Calculated properties

r²SCAN with HSE06 band edges gives the point defect Te_Sn in cubic O8 Sn1 Te3 (space group Ia-3) (at the defect's most favorable μ limit) (remark: further charges may be stable) a formation energy with Fermi level at valence band top (charge +1) of -1.25 eV and a formation energy with Fermi level at valence band top (charge 0) of 0.87 eV.
r²SCAN + SOC predicts that tetragonal Cu2 Hf1 Mn1 S4 (space group I-42m) has an orbital moments (spins along c, Mn) of 0.005 μB and an orbital moments (spins along [110], Mn) of 0.005 μB.
r²SCAN with HSE06 band edges gives the point defect W_Ta in trirutile-type MgTa2O6 a zero phonon line (hole capture at charge 0) of 3.41 eV, a relaxation energy (hole capture at charge 0) of 1.12 eV, a mean phonon energy (hole capture at charge 0) of 80 meV, a lower bound on the Huang Rhys factor (hole capture at charge 0) of 14.0, a classical barrier to nonradiative capture (hole capture at charge 0) of 1.18 eV and an emission peak if radiative (hole capture at charge 0) of 2.29 eV.
r²SCAN + SOC predicts that Sc2FeAl8 (space group P4/mmm) has a magnetic anisotropy constant of -0.060 MJ/m³ and a magnetic anisotropy energy of -0.068 meV per magnetic atom.
DFT (r2SCAN) gives the 193Ir Mössbauer spectrum of TiCoIrGa (space group F-43m) a quadrupole splitting (Ir) of -0.10 mm/s, a field gradient Vzz (Ir) of -0.64 ×10²¹ V/m² and a field gradient's asymmetry (Ir) of 0.00.
r²SCAN + SOC predicts that Fe2RhIr9 (space group P4/mmm) has an orbital moments (spins along c, Fe) of 0.094 μB, an orbital moments (spins along b, Fe) of 0.099 μB and an orbital moments (spins along b, Rh) of 0.003 μB.
r²SCAN+rVV10 shifted to the HSE06 gap gives triclinic C26H12N4S2 (space group P-1) a refractive index at 589 nm of 2.49.
DFT (r2SCAN) gives hexagonal Ir1 Mg3 Pt2 Y3 (space group P-62m) a field gradient Vzz (Ir) of 5.77 ×10²¹ V/m², a field gradient's asymmetry (Ir) of 0.00, a quadrupole coupling size (Ir) of 114 MHz, a highest NQR line (Ir) of 56.9 MHz, a field gradient Vzz (Pt) of 13.7 ×10²¹ V/m² and a field gradient's asymmetry (Pt) of 0.00.
DFT (r2SCAN) gives trigonal Ni1 O9 Rh2 Sr3 (space group P-3m1) a Curie temperature of 451 K.
DFT (r2SCAN) gives the 197Au Mössbauer effect in orthorhombic Au2 Cr1 Pd3 (space group Cmmm) a quadrupole splitting (Au) of -0.72 mm/s, a field gradient Vzz (Au) of -6.70 ×10²¹ V/m² and a field gradient's asymmetry (Au) of 0.22.
DFT (r2SCAN) gives tetragonal C1 Co2 Mn1 Zn1 (space group P4/mmm) a bulk over shear modulus of 2.14.
r²SCAN+rVV10 shifted to the HSE06 gap gives Sr4SnTe5 (space group I4/mmm) a refractive index at 589 nm of 2.36.
DFT (r2SCAN) gives rhombohedral F6 Ir1 Ra1 (space group R-3m) a sizes of spin moments (with spin-orbit coupling, Ir) of 0.05 μB and a net spin moment (with spin-orbit coupling) of 0.09 μB per formula unit.
r²SCAN + SOC gives p-type transport in tetragonal O19 Y2 Zr8 (space group P-4m2) (remark: The holes are so heavy that they may hop rather than move in bands, which the calculation assumes) a Seebeck coefficient at 900 K (doping 1e+18 per cm³) of 784 μV/K, a Seebeck coefficient at 900 K (doping 1e+19 per cm³) of 585 μV/K, a Seebeck coefficient at 900 K (doping 1e+20 per cm³) of 387 μV/K and a Seebeck coefficient at 900 K (doping 1e+21 per cm³) of 189 μV/K.
r²SCAN+U gives tetragonal Mn1 O4 Ru1 (space group I41md) a quadrupole coupling size (Ru) of 144 MHz and a highest NQR line (Ru) of 42.2 MHz.
r²SCAN+rVV10 with HSE06 band edges gives the point defect Sn_i in orthorhombic O1 Sn1 (space group Pmn21) (at the defect's most favorable μ limit) (remark: further charges may be stable) a formation energy with Fermi level at valence band top (charge +2) of 0.10 eV.
DFT (r2SCAN) gives the 197Au Mössbauer effect in orthorhombic Au1 Ca2 Ge2 Si1 (space group Fmmm) a quadrupole splitting (Au) of 3.23 mm/s, a field gradient Vzz (Au) of 30.1 ×10²¹ V/m² and a field gradient's asymmetry (Au) of 0.27.
DFT (r2SCAN) predicts that orthorhombic Ga3 Nb12 Pt1 (space group Pmmm) has a field gradient Vzz (Pt) of -2.23 ×10²¹ V/m² and a field gradient's asymmetry (Pt) of 0.83.
r²SCAN+rVV10 with HSE06 band edges predicts that R-3m Bi2Te3(0001) on R-3c Ga2O3(0001) has a valence offset (film less substrate) of 2.06 eV and a conduction offset (film less substrate) of -2.49 eV.
DFT (r2SCAN) gives orthorhombic Au1 Ba1 Ga3 (space group Cmcm) a quadrupole coupling size (Au) of 200 MHz and a highest NQR line (Au) of 101 MHz.
DFT (r2SCAN) gives tetragonal Au2 Ir1 Y3 (space group P4/mmm) a field gradient Vzz (Ir) of -0.85 ×10²¹ V/m², a field gradient's asymmetry (Ir) of 0.00, a quadrupole coupling size (Ir) of 16.8 MHz, a highest NQR line (Ir) of 8.38 MHz, a field gradient Vzz (Au) of 0.39 ×10²¹ V/m² and a field gradient's asymmetry (Au) of 0.00.
Experimentally, Cu1 Rb1 S3 Zr1 (Cmcm) has a band gap of 1.44 eV (diffuse reflectance). G0W0 and the Bethe-Salpeter equation, for the lowest exciton, which may be dark or indirect gives orthorhombic Cu1 Rb1 S3 Zr1 (space group Cmcm) (with r2SCAN cell and atomic positions) a theoretical optical gap of 1.47 eV.
hybrid DFT (HSE06) gives the point defect Co_i in melt-quenched amorphous Si3N4 (remark: this method missed its lab check in oxides; a learned potential made the glass) a standard deviation over sites of the vertical level above valence band (charge 0 to +1) of 0.31 eV.
DFT (r2SCAN) predicts that rhombohedral Ca6 H1 N6 V2 (space group R-3) has a net moment of 0.00 μB/atom.
DFT (r2SCAN) predicts that the 193Ir Mössbauer effect in orthorhombic Ir2 La5 Rh1 (space group Cmcm) has a quadrupole splitting (Ir) of -1.25 mm/s, a field gradient Vzz (Ir) of -8.10 ×10²¹ V/m² and a field gradient's asymmetry (Ir) of 0.14.
r²SCAN + SOC predicts that HfTa2Fe3 (space group P4/mmm) has an orbital moments (spins along c, Ta) of -0.014 μB and an orbital moments (spins along a, Hf) of -0.022 μB.
DFT (r2SCAN) predicts that cubic Ca2 Ir2 O7 (space group Fd-3m) has a wavelength (dip in reflectance) of 510 nm and a reflectance (dip in reflectance) of 5 %.
r²SCAN with HSE06 band edges gives the point defect C_O in rhombohedral YOF (at the defect's most favorable μ limit) (remark: further charges may be stable) a formation energy with Fermi level at valence band top (charge +1) of 0.46 eV.
DFT (r2SCAN) predicts that LaZnIn (space group P63/mmc) has a Curie temperature of 27 K, a mean field temperature of 31 K and a Curie Weiss temperature of 31 K.
DFT (r2SCAN) gives the 193Ir Mössbauer effect in orthorhombic Co6 Fe5 Ir1 (space group Cmmm) a quadrupole splitting (Ir) of 0.42 mm/s, a field gradient Vzz (Ir) of 2.70 ×10²¹ V/m² and a field gradient's asymmetry (Ir) of 0.16.
r²SCAN+rVV10 with HSE06 band edges gives a P4/mmm TiAl(110)/F-43m InSb(100) Schottky contact (remark: this method failed a lab check: a barrier's change between two metals on one substrate) an electron barrier of 0.04 eV and a hole barrier of 0.02 eV.
DFT (r2SCAN) predicts that monoclinic Hg1 Li2 S2 (space group C2/m) has a field gradient Vzz (Hg) of -75.0 ×10²¹ V/m², a field gradient's asymmetry (Hg) of 0.10, a quadrupole coupling size (Hg) of 702 MHz and a highest NQR line (Hg) of 351 MHz.